Calculated properties

Crystal; Space group; Case; measured; Theory; Remark; Result
NbHf3CN3; Amm2; -1.5% (001) biaxial strain, out-of-plane dimension fixed; -; r²SCAN; -; "DOS within ~0.2 eV of EF 0.278 states/eV per atom; ⟨σ∥⟩ (tension positive) -11.85 GPa"
AgNiY; Pmma; -; -; HISS; -; DOS within ~0.2 eV of EF 0.525 states/eV per atom
HgCdMg3SeTe4; Cm; -; -; GGA-PBEsol; -; formation energy per atom -0.63 eV/atom
YSc2Al2N5; C2/m; -1% biaxial strain in the (001) plane; -; r²SCAN; -; "unit-cell edge length a 5.368 angstrom; lattice constant b 15.58 angstrom; unit cell dimension c 5.430 angstrom; ρ 4.686 g/cc; average nearest-neighbor distance 2.127 angstrom; minimum distance from Sc to its nearest neighbors 2.171 angstrom"
PuSn3; Pm-3m; -; volume = 24.81 Å³/atom (diffraction); HISS; not the ground state; mean atomic volume 25.1 Å³/atom
InCoMn2N; P4/mmm; biaxially strained by +1% in the (001) plane; -; r²SCAN; -; magnetization M 1.41 μB per atom
chalcopyrite MgGeP2; -; -; MgGeP2 (sphalerite, F-43m): band gap = 2.0 eV; DD-RSH-CAM; -; calculated energy gap 2.11 eV
AlCuNi2; Pmmn; -; -; PET-OMat-S (machine-learned potential); -; mean atomic volume 11.6 Å³/atom
AuAgCa2As2; Pmmn; -; -; r²SCAN; -; mean atomic volume 22.4 Å³/atom
Cu13Co2; C2/m; -; -; HSE06; -; calculated energy gap 0.00 eV
Mn2CoSc3; P4/mmm; -; -; GGA-PBEsol; -; formation energy per atom -0.02 eV/atom
K8NaLi3Sb4; Imm2; -; -; PET-MAD-S 1.6 (machine-learned potential); -; bulk modulus B0 15 GPa
RhScBaO6; P-31c; biaxially strained by -2% in the (0001) plane; -; HSE06; -; calculated energy gap 0.00 eV
GaIn3TeSe3; R3m; under uniaxial strain of -2.4% in the [11-20] direction; -; HSE06+D3; -; mean atomic volume 30.1 Å³/atom
ZnCu2Si2; C2/m; biaxially strained by -2% in the (001) plane; -; r²SCAN+D4; -; DOS within ~0.2 eV of EF 0.262 states/eV per atom
Bi8Al3Ga5; Amm2; -; -; r²SCAN; -; "ρ 6.792 g/cc; average nearest-neighbor distance 2.751 angstrom; unit-cell edge length a 4.500 angstrom; lattice constant b 17.98 angstrom; unit cell dimension c 12.70 angstrom; mean bond length between the Bi site and its 4 nearest neighbours 2.753 angstrom"
NaCs2SbO4; I-4; -; -; HSE06; -; calculated energy gap 4.50 eV
InY3S6; Cmc2_1; -; -; BLYP; -; calculated Eg (direct) 2.173 eV
Mg2Ge3ZnS6; P2/m; with the lattice vectors of Mg2Cd3ZnS6; -; r²SCAN+D3(BJ); -; DOS within ~0.4 eV of EF 0.034 states/eV per atom
C2H8ClN; C2/m; -; -; r²SCAN+D3(BJ); -; formation energy per atom -0.38 eV/atom
In12NiCo; I4/mmm; biaxially strained by +1.5% in the (110) plane; -; r²SCAN; doubtful; energy relative to the unstrained structure 2.994 meV atom⁻¹
InCuSTe; R3m; -; -; HSE06; -; formation energy per atom -0.41 eV/atom
TaK2SBr5; I4mm; -; -; EV93; -; calculated energy gap 1.99 eV
C7H5AtO2; P2_1; -; -; r²SCAN+D3(BJ); -; formation energy per atom -0.21 eV/atom